[r2SCAN meta-GGA] trigonal ordered Sc4.5In1.5N [P-3m1] (remark: without LO-TO splitting): highest Γ-point phonon frequency = 452 1/cm
[r2SCAN+U] yavapaiite (KFeS2O8) (remark: without LO-TO splitting): highest Γ-point phonon frequency = 1280 1/cm; vs lab value: highest zone-centre phonon 1249 cm⁻¹ (powder, FTIR absorption in a KBr pellet)
[r2SCAN meta-GGA] ABW-type LiZnPO4·H2O (remark: without LO-TO splitting): highest Γ-point phonon frequency = 3650 1/cm
[r2SCAN+rVV10] AgGaP2S6 [C2] (remark: without LO-TO splitting): highest Γ-point phonon frequency = 553 1/cm